Simulation summary

AgAlSiO4 (I-4, No. 82) | PET-OMAD-S (machine-learned potential) | B_0: 79 GPa
AuZn5 (P-62m), -1.5% biaxial strain in the (0001) plane | BEEF-vdW | theoretical band gap: 0.0 eV
CaNiSi3 (I4mm, No. 107) | HSE06 hybrid DFT | density of states N(E) averaged over approximately E_F ± 0.2 eV: 0.241 states/eV per atom
LuNi4Sn (F-43m, No. 216) | r2SCAN meta-GGA | a-axis length: 6.927 Å | mass density: 10.56 g/cc | mean NN distance: 2.585 Å [experiment: a = 6.981 Å (diffraction)]
Ga2AlBAs4 (R3m, No. 160) | r2SCAN+SOC (remark: doubtful: the gap is so narrow that the bands may be inverted) | m_h* (harmonic average over directions): 0.127 m0
AgAl (I4_1/amd, No. 141), on the lattice of AgIn | r2SCAN meta-GGA | density of states N(E) averaged over approximately E_F ± 0.2 eV: 0.372 states/eV per atom | direction-averaged Drude plasma frequency: 8.233 eV | unscreened plasma energy in the basal plane: 8.359 eV | intraband plasma energy for polarisation parallel to the c axis: 7.975 eV | direction-averaged resistivity scaling figure of merit (ρ_0λ): 8.822 10⁻¹⁶ Ω m² | ρ_0λ within the basal plane: 8.669 10⁻¹⁶ Ω m²
CuSbTe2 (Pnma, No. 62) | HSE06 hybrid DFT | electron effective mass: 0.32 m0
NbVMo2 (Imm2, No. 44) | PET-OMAD-S (machine-learned potential) (remark: without LO-TO splitting) | highest phonon wavenumber at q = 0 (without LO–TO splitting): 274 cm-1
B3 AlP, -2.4% biaxial strain in the (111) plane, other dimensions held | HSE06 hybrid DFT | theoretical minimum direct band gap: 4.472 eV [experiment: unstrained AlP (zincblende, F-43m): smallest direct gap 3.63 eV (4 K, optical)]
Ca4SbAs (P4/mmm, No. 123) | HSE06 hybrid DFT | C33: 89.08 GPa | C44: 16.80 GPa | Poisson's ratio ν_H in the Hill approximation: 0.250 | polycrystalline longitudinal elastic wave velocity v_l: 4.713 km/s | S-wave velocity of the polycrystalline material: 2.723 km/s | Debye temperature derived from elastic moduli: 286.5 K
Zr5TaAl3C3 (Cm, No. 8) | r2SCAN meta-GGA | average distance between Zr and its 3 nearest neighbours: 2.298 Å | average distance between Ta and its 3 nearest neighbours: 2.160 Å
BaMg2AgIn (I4mm, No. 107) | DFT (PBEsol) | enthalpy of formation: -0.3 eV/atom
CaZn3Al4 (P4/mmm, No. 123) | PET-MAD-S 1.6 (machine-learned potential) | Voigt–Reuss–Hill shear modulus: 43.69 GPa | E_VRH: 108.4 GPa | C11: 127.2 GPa | C12: 28.38 GPa | C13: 50.07 GPa | C33: 117.4 GPa
KSc2F7 (Cmmm, No. 65) | DFT (PBEsol) | enthalpy of formation: -3.8 eV/atom
TiSnS2Te2 (P3m1, No. 156) | optPBE-vdW | density of states N(E) averaged over approximately E_F ± 0.2 eV: 0.295 states/eV per atom | Voigt–Reuss–Hill shear modulus: 14.31 GPa | E_VRH: 36.48 GPa | C11: 82.26 GPa | C12: 28.27 GPa | C13: 10.36 GPa
InAl7N5P3 (Pm, No. 6) | HSE06 hybrid DFT | volume per atom: 14 Å^3/atom
PbS2 (Pbcn, No. 60) | r2SCAN meta-GGA | mass density: 5.535 g/cc | mean NN distance: 2.378 Å | a-axis length: 5.053 Å | unit-cell edge length b: 8.129 Å | cell length c: 7.926 Å | average distance between S and its 3 nearest neighbours: 2.680 Å
IrCoZnGa (F-43m, No. 216) | HSE06 hybrid DFT | theoretical band gap: 0.0 eV
CsRbLi2I4 (Imm2, No. 44) | DSH | theoretical minimum direct band gap: 6.293 eV
TiRh2Li (P4/mmm) | HSE06 hybrid DFT | density of states N(E) averaged over approximately E_F ± 0.2 eV: 0.326 states/eV per atom | average v_F: 6.980 10⁵ m/s | Voigt–Reuss–Hill shear modulus: 70.16 GPa | E_VRH: 182.2 GPa | C11: 277.2 GPa | C12: 127.5 GPa
MoNbCN (P2_1/m, No. 11) | r2SCAN meta-GGA | volume per atom: 11 Å^3/atom
Li2AlIrO4 (P2/m, No. 10), +2% biaxial strain in the (100) plane | DFT (PBEsol) | volume per atom: 9 Å^3/atom
FeSeS (Pmn2_1, No. 31), +1.5% shear strain between [010] and [001] | SOGGA | elastic strain energy: 1.499 meV per atom | σ_shear: 2.252 GPa
Ti3MoIr2 (Cmmm, No. 65), +1% biaxial strain in the (001) plane | OFR2 | volume per atom: 15 Å^3/atom